DFT results

- BaMgBiH (space group P3m1, trigonal), (11-20) surface, film thickness 9.6 Å: HISS (remark: doubtful: it includes the strain energy of another functional's geometry) surface energy σ 0.6 J/m2
- MoPtNi4 (space group F-43m, cubic): rev-vdW-DF2 DOS within ~0.4 eV of E_F 1.014 states/eV per atom
- Pt4GaSn (space group P4/mmm, tetragonal), (1 0 1) surface, film thickness 13.7 Å: HSE06 hybrid DFT (remark: doubtful: it includes the strain energy of another functional's geometry) surface energy σ 1.2 J/m2
- Y4C2Te, (11-20)-cut slab, thickness ≈ 7 Å, indices referred to the ordered cell, Se substituted for the outermost Te: GGA-PBEsol WF 2.8 eV
- InGa2AlP4 (space group P3m1), (11-20) surface, 5.9 Å film: HSE06 hybrid DFT CBM depth below vacuum 4.3 eV
- VW (space group Imma), (001) surface, 17.4 Å film: r2SCAN meta-GGA mean NN distance 2.634 Å, geometric slab thickness excluding atomic radii 15.23 Å, shortest interatomic contact 2.612 Å
- Ca2Ir2In, (100)-cut slab, film thickness ~10 Å, plane indexed on the ordered lattice: GAM WF 3.0 eV
- PdNiIn3 (space group P-3m1, trigonal), (10-10) surface, film thickness 15.4 Å: DFT-LDA WF 4.5 eV
- D022 VPd3 (space group I4/mmm, tetragonal), (1 0 0) surface, film thickness 3.8 Å: BLYP (remark: not the ground state) DOS within ~0.2 eV of E_F 1.336 states/eV per atom, spin polarisation in the vicinity of the Fermi level 52.24 %, maximum site-projected spin moment 1.798 Bohr magnetons
- L12 Fe3Ge, Cr atom occupying a Fe lattice site (Cr_Fe), 1 in every 24 substituted: r2SCAN meta-GGA unit-cell parameter a 3.659 Å, average bond length at the dopant site (12 nearest neighbors) 2.592 Å, ΔV_atom/V_atom -0.605 %
- Rh6In3B2Sn2 (space group P-62m, hexagonal): MS-PBEl DOS within ~0.4 eV of E_F 0.350 states/eV per atom
- Mo3Pt2N (space group P4_132, cubic), (0 0 1) surface, film thickness 3.4 Å: MACE-MPA-0 (machine-learned potential) surface energy σ 2.4 J/m2
- MgAl11N8As4 (space group P3m1, trigonal), intermediate pair configuration: PBEsol+D3(BJ) (remark: doubtful: it includes the strain energy of another functional's geometry) E_int of the pair (< 0 for attraction) 0.416 eV
- ordered In0.625Ga0.375Se0.75S0.25 (space group P3m1, trigonal): r2SCAN+D3(BJ) formation energy per atom -0.7 eV/atom
- Hf2CSn (space group R3m), (11-20) surface, 9.9 Å film: GGA-PBEsol DOS within ~0.2 eV of E_F 0.546 states/eV per atom
- MnGeS4 (space group C2/m, monoclinic), atomically thin sheet, 1L: r2SCAN+rVV10 mean NN distance 2.355 Å, thickness d from the bottommost to the topmost atom 2.704 Å, unit-cell parameter a 3.373 Å, length of lattice vector b 5.886 Å
- Ba5Mg4In4 (space group C2/m, monoclinic), (1 0 1) surface, film thickness 4.7 Å: GGA-PBEsol WF 2.4 eV
- Ba3Ga2Si4 (space group C2/m, monoclinic), (0 0 1) surface, film thickness 8.8 Å: GGA-PBEsol surface energy σ 0.6 J/m2
- CoPt3 (space group R-3m, rhombohedral), (11-20) surface, film thickness 5.4 Å: PBEsol+DMFT max. long-lived d moment (PM state) 1.787 Bohr magnetons, largest instantaneous d-shell moment m_inst 2.011 Bohr magnetons
- WSTe, neutral missing W atom (v_W) (12-fold site) in a sheet, 36-site supercell, all Δμ = 0 relative to the elemental phases: MS0 (remark: doubtful: it includes the strain energy of another functional's geometry) E_form 4.0 eV
- IrPt4Pd3 (space group C2/m), neutral Pd vacancy (next to 4 Pd and 8 Pt), 32-atom cell, from the pure elements: HSE06 hybrid DFT (remark: doubtful: it includes the strain energy of another functional's geometry) E_form 1.1 eV
- LiBa5Nb4O15 (space group R-3m, rhombohedral), neutral native Nb interstitial (Nb_i), 25-atom host supercell: HSE06 hybrid DFT DOS within ~0.4 eV of E_F 0.238 states/eV per atom
- HfZrAuAg (space group P4mm): GGA-PBEsol stiffness matrix element C13 112.5 GPa, stiffness matrix element C33 192.6 GPa, stiffness matrix element C44 84.97 GPa, ν (Hill average) 0.308, polycrystalline longitudinal sound velocity 4.198 km s⁻¹, transverse elastic wave velocity in the polycrystal 2.212 km s⁻¹
- orthorhombic SrSnO3 (space group Pnma, orthorhombic): DSH computed maximum gap around the Fermi energy 4.873 eV, computed gap between the highest occupied and lowest unoccupied levels 4.873 eV [measured: band gap 3.9 eV (powder, 295 K, UV-Vis-NIR reflectance)]